Computed values

TaPb₂CGe₂ (I4̄m2, tetragonal) | optB88-vdW | heat of formation: 0.9 eV atom⁻¹
33R-SiC (R3m) | HSE06 | computed energy band gap: 2.9 eV [experiment: band gap 3.0 eV (33R, 4.2 K)]
Pt₂NiAl₃ (R3m, rhombohedral), -0.5% biaxial strain in the (11-20) plane | r2SCAN | V/N: 16 A^3/atom
paramontroseite vanadium dioxide (Pnma, orthorhombic), +2% biaxial strain in the (001) plane, other dimensions held | r2SCAN | electronic density of states near the Fermi level (within about 0.4 eV): 0.457 states/eV per atom | spin polarisation near the Fermi level: 99.98 % | largest single-site spin moment (m_max): 0.944 μ_B | elastic strain energy: 6.368 meV atom⁻¹ | average in-plane stress (σxx + σyy)/2 (tensile > 0): 4.904 GPa
ScZrRuRh (F-43m) | PET-OMat-S (machine-learned potential) | arithmetic mean of the Voigt and Reuss shear moduli: 62.85 GPa | VRH Young's modulus: 166.0 GPa | C11: 248.0 GPa | C12: 107.4 GPa | C44: 58.30 GPa | Poisson's ratio (Voigt–Reuss–Hill average): 0.321
SrMgPO₄F (C2/c, monoclinic) | HSE06 | bulk modulus B0: 95 GPa
MnCr₃Al₂B₄ (Cm, monoclinic) | PET-OMat-S (machine-learned potential) | bulk modulus B0: 218 GPa
Rb2AsOF5 (I4mm), -1% biaxial strain in the (110) plane | PBEsol | static k value: 6
MoSn3S6Se2 (C2/m) | PET-OMat-S (machine-learned potential) | heat of formation: -0.4 eV atom⁻¹
HfCr2SiC4 (P3m1) | r2SCAN | mass density: 6.468 g/cm³ | mean nearest-neighbour distance: 1.928 Å | a-axis length: 3.261 Å | unit-cell edge length c: 9.996 Å | average nearest-neighbor distance at the 4-coordinate Hf site: 2.121 Å
Ba₃La₄S₉ (R3, rhombohedral) | AM05 (remark: doubtful: it includes the strain energy of another functional's geometry) | heat of formation: -2.2 eV atom⁻¹
lithium platinate (Li₂PtO₃) (C2/m, monoclinic) | r2SCAN+D3(BJ)-ATM | average electronic part of the relative permittivity: 5.048 | polarization-averaged long-wavelength refractive index: 2.247
Cu₂ZnBr₄ (P4̄2m, tetragonal) | PET-OMAD-S (machine-learned potential) | heat of formation: -0.6 eV atom⁻¹
Sr₂SnPbBr₈ (C2/m, monoclinic) | rVV10 | bulk modulus B0: 18 GPa
Zr2TaSe4Te2 (C2/m) | rVV10 (remark: without LO-TO splitting) | maximum zone-center phonon frequency (no LO-TO splitting): 233 cm-1
Na3LuO3 (Pm-3m) | PET-OMAD-S (machine-learned potential) | longitudinal acoustic velocity (polycrystalline average): 5.879 km s⁻¹ | aggregate shear-wave velocity VS: 3.632 km s⁻¹ | Debye temperature from elastic constants: 496.4 K
boron nitride (BN) (P6̄m2, hexagonal), at 4.5 GPa | optB86b-vdW | V/N: 8 A^3/atom [experiment: BN (F-43m) at ambient pressure: volume 5.91 Å³/atom (diffraction)]
ordered Sn₀.₅Si₀.₅C₃ (P3m1, trigonal) | r2SCAN (remark: without LO-TO splitting) | maximum zone-center phonon frequency (no LO-TO splitting): 1186 cm-1
CsGeO₆I (P312, trigonal) | LAK | hole conductivity effective mass (directional harmonic mean): 2.583 m_e
Cs₂RhF₅ (P4/mmm, tetragonal) | r2SCAN | heat of formation: -2.5 eV atom⁻¹
La₂CuAgGe₂ (P6̄m2, hexagonal) | r2SCAN | mass density: 7.100 g/cm³ | mean nearest-neighbour distance: 2.790 Å | a-axis length: 4.434 Å | unit-cell edge length c: 8.165 Å | average nearest-neighbor distance at the 3-coordinate Cu site: 2.560 Å
MgNiO₂ (P4/mmm, tetragonal) | RPA@r2SCAN | heat of formation: -2.1 eV atom⁻¹
wurtzite BeO (P63mc), +2% biaxial strain in the (10-10) plane | MS-B86bl | V/N: 7 A^3/atom [experiment: unstrained BeO (P63mc): volume 6.90 Å³/atom (diffraction)]
CuAu-type copper indium diselenide | PBEsol | V/N: 24 A^3/atom [experiment: CuInSe2 (I-42d): volume 24.29 Å³/atom (diffraction)]
Ta3Mo3Sb2 (R32) | PBEsol (remark: without LO-TO splitting) | maximum zone-center phonon frequency (no LO-TO splitting): 244 cm-1
FeB-type TiSi (Pnma) | r2SCAN+D3(BJ)-ATM | electronic density of states near the Fermi level (within about 0.2 eV): 0.270 states/eV per atom
Sc₄N₂O₃ (C2/m, monoclinic) | DSH+SOC | computed minimum vertical band gap: 3.918 eV
Cs2SeCl4Br2 (I4/mmm), +3% biaxial strain in the (001) plane, other dimensions held | r2SCAN | lowest optical phonon frequency at Γ (imaginary shown as negative): 35.61 cm-1 | average electronic part of the relative permittivity: 3.265 | polarization-averaged long-wavelength refractive index: 1.807 | optical anisotropy Δn (ne − no): 0.095
TaNb₂Mo₂Rh (I4mm, tetragonal), at 8 GPa | r2SCAN | change in cell volume: -3.210 %
ordered Hg₀.₅Zn₀.₅Se (Pmn2₁, orthorhombic) | r2SCAN | computed minimum vertical band gap: 0.339 eV
WPd₃ (I4/mmm, tetragonal) | HSE06 | lowest optical phonon frequency at Γ (imaginary shown as negative): 118.4 cm-1
TiMnRhSn (F4̄3m, cubic) | LDA (remark: without LO-TO splitting) | maximum zone-center phonon frequency (no LO-TO splitting): 247 cm-1